Computed values

| compound | space group | system | theory | remark | result | observed |
|---|---|---|---|---|---|---|
| rhombohedral Zr3S2Se4 | R3 | +1% uniaxial strain along [0001] | r2SCAN+rVV10 | - | calculated Eg (direct) 1.417 eV | - |
| KNO2 | Cm | - | r2SCAN | - | length of lattice vector a 7.425 Å; b lattice parameter 5.809 Å; c 4.027 Å; calculated density 1.929 g/cc; average nearest-neighbor distance ⟨dNN⟩ 1.641 Å; ∠(a, c) of the conventional cell 122.5 ° | density = 1.915 g/cm³ (monoclinic) |
| rock-salt NaBr | Fm-3m | - | HSE06@PBE | - | calculated Eg (direct) 5.310 eV | band gap = 7.5 eV (NaCl structure) |
| tetragonal cesium lead fluoride (CsPb2F5) | I4/mmm | -0.8% uniaxial strain along [100] | r2SCAN | - | lowest optical-branch frequency at the BZ center (negative for an imaginary mode) 52.37 cm-1; average high-frequency dielectric constant 3.126; direction-averaged n(0) 1.768 | - |
| tetragonal Li2ZnGeTe4 | I-4 | - | PBEsol | doubtful | average high-frequency dielectric constant 8.250; direction-averaged n(0) 2.872 | - |
| LiAgSe | Cmme | - | PBEsol | - | harmonic average of the effective mass of holes over crystal directions 0.450 m0; polycrystalline shear modulus in the Voigt-Reuss-Hill approximation 6.48 GPa; VRH Young's modulus 18.30 GPa; isotropic Poisson ratio (VRH) 0.412; polycrystalline longitudinal sound velocity 2.915 km/s | - |
| tetragonal NiCo2Pt intermetallic | P4/mmm | - | mBEEF | - | ΔHf -0.18 eV per atom | - |
| trigonal Hf3SSe4Te | P3m1 | - | LDA+SOC | - | D(E) averaged from about 0.2 eV below to about 0.2 eV above EF 0.188 states/eV per atom | - |
| tetragonal calcium rhodium zinc boride (CaRh2Zn2B) | P4/mmm | - | HISS | - | lowest optical-branch frequency at the BZ center (negative for an imaginary mode) 118.8 cm-1 | - |
| Hf2TaNb5S12 | P1 | - | LC-ωPBE | - | mean atomic volume 21.0 Å³ per atom | - |
| tetragonal titanium palladium platinum germanide (Ti2PdPtGe2) | P-4m2 | - | r2SCAN+SOC | - | energy relative to the composition-weighted average of TiPtGe and TiPdGe in their F-43m forms 1.402 meV atom⁻¹ | - |
| orthorhombic barium magnesium oxide (BaMg2O3) | Immm | - | r2SCAN | - | length of lattice vector a 3.594 Å; b lattice parameter 4.164 Å; c 10.56 Å; calculated density 4.915 g/cc; average nearest-neighbor distance ⟨dNN⟩ 2.149 Å; shortest Ba–neighbor distance in the first coordination shell 2.751 Å | - |
| tetragonal molybdenum iron gallium nitride (MoFe2GaN) | P4/mmm | - | HSE06 | doubtful | net magnetic moment μ 0.86 μB/atom | - |
| monoclinic cesium potassium scandium telluride (Cs2KSc3Te6) | C2/m | - | PBEsol | - | harmonic average of the effective mass of holes over crystal directions 0.273 m0; polycrystalline shear modulus in the Voigt-Reuss-Hill approximation 18.56 GPa; VRH Young's modulus 46.73 GPa; isotropic Poisson ratio (VRH) 0.259; polycrystalline longitudinal sound velocity 3.390 km/s | - |
| monoclinic barium tungsten selenide (BaW2Se6) | C2/m | - | HISS+SOC | doubtful | me* 0.56 m0 | - |
| trigonal lithium lead fluoride (Li2PbF6) | P-31m | - | PBEsol | - | lowest optical-branch frequency at the BZ center (negative for an imaginary mode) 130.4 cm-1; average high-frequency dielectric constant 2.613; direction-averaged n(0) 1.616; birefringence (ne − no) 0.006 | - |
| tetragonal TaAu intermetallic | P4/nmm | - | LDA | - | D(E) averaged from about 0.2 eV below to about 0.2 eV above EF 0.965 states/eV per atom; Fermi-surface average of vF 2.954 10⁵ m/s | - |
| ZnAl2SnP4 | I-42m | - | r2SCAN+SOC | - | mean atomic volume 21.5 Å³ per atom | - |
| cubic manganese silicide (Mn3Si) | Fm-3m | -3.6% uniaxial strain along [001], other dimensions held | HSE06 | - | D(E) averaged from about 0.2 eV below to about 0.2 eV above EF 0.330 states/eV per atom; spin polarization ratio near the Fermi energy -100 %; maximum site-projected spin moment 1.144 μB | unstrained Mn3Si (Fm-3m): ordered moment = 1.72 μB (single crystal, for Mn, single-crystal neutron diffraction) |
| cubic ZrNiCu4 intermetallic | F-43m | - | EAM (force field) | - | incompressibility 137 GPa | - |
| Zn2SnGe2O8 | C2/m | - | r2SCAN | doubtful | harmonic average of the effective mass of holes over crystal directions 1.498 m0 | - |
| YPtZnAl2 | I4mm | - | PET-MAD-S 1.6 (machine-learned potential) | - | incompressibility 97 GPa | - |
| hexagonal calcium palladium aluminum germanide (Ca3PdAl3Ge2) | P-62m | - | r2SCAN | - | room-temperature resistivity 34.2 μΩ cm | - |
| orthorhombic CrMo2Ir6Zn3 intermetallic | Cmmm | - | PBEsol | - | calculated band gap 0.00 eV | - |
| rhombohedral gallium aluminum nitride (GaAl3N4) | R3m | - | PBEsol | doubtful | c-axis lattice thermal conductivity at 300 K 57.35 W/mK | - |
| rhombohedral Ti3Cd2 intermetallic | R-3m | - | r2SCAN | - | net magnetic moment μ 0.46 μB/atom | - |
| tetragonal SrLaYAg intermetallic | P4mm | - | PBEsol | - | direction-averaged resistivity scaling figure of merit (ρ0λ) 20.63 10⁻¹⁶ Ω m²; ab-plane ρ × λ 19.61 10⁻¹⁶ Ω m²; ρλ product along [001] 23.02 10⁻¹⁶ Ω m²; isotropic Poisson ratio (VRH) 0.273; polycrystalline longitudinal sound velocity 3.103 km/s; transverse elastic wave velocity in the polycrystal 1.733 km/s | - |
| monoclinic Cs2AcLaSeS3 | Pm | - | PET-MAD-S 1.6 (machine-learned potential) | - | polycrystalline shear modulus in the Voigt-Reuss-Hill approximation 24.33 GPa; VRH Young's modulus 60.03 GPa; highest phonon frequency at q = 0 for the cell used in the calculation 279.2 cm-1; energy relative to the composition-weighted average of Cs2AcLaS4 and Cs2AcLaSe4 in their P2/m forms 2.098 meV atom⁻¹; isotropic Poisson ratio (VRH) 0.233; polycrystalline longitudinal sound velocity 3.786 km/s | - |
| MgHfF6 | C2/m | on the lattice of MgTiF6 | PBEsol | - | lowest optical-branch frequency at the BZ center (negative for an imaginary mode) -58.33 cm-1; average high-frequency dielectric constant 2.104; direction-averaged n(0) 1.451 | - |
| rhombohedral Rb2K2CdBi2 intermetallic | R-3m | - | PET-OMat-S (machine-learned potential) | - | incompressibility 10 GPa | - |
| orthorhombic Nb6CuAg3 intermetallic | Amm2 | - | PBEsol | doubtful: it relaxed to a cell whose proportions differ from the given one's by over 8% | ΔHf 0.09 eV per atom | - |
| tetragonal Lu2VAsO8 | I-4m2 | - | PBEsol | - | ΔHf -2.74 eV per atom | - |